Calculations on manganese orthotellurate (Mn3TeO6) [No. 148] (+1% biaxial strain in the (0001) plane) with PBE (remark: not the ground state) yield a volume of 12.6 Å³/atom. In the lab, unstrained Mn3TeO6 (R-3) shows a volume of 12.11 Å³/atom (293 K, diffraction).
With LDA, we obtain for HFeSe2 [No. 63] (remark: doubtful) a volume of 15.8 Å³/atom.
Calculations on H2CdGeO4 [No. 6] with MACE-MPA-0 (machine-learned potential) yield a volume of 9.4 Å³/atom.
Calculations on ordered In0.5Ga0.5YN2 [No. 111] with PBE yield a volume of 16.0 Å³/atom.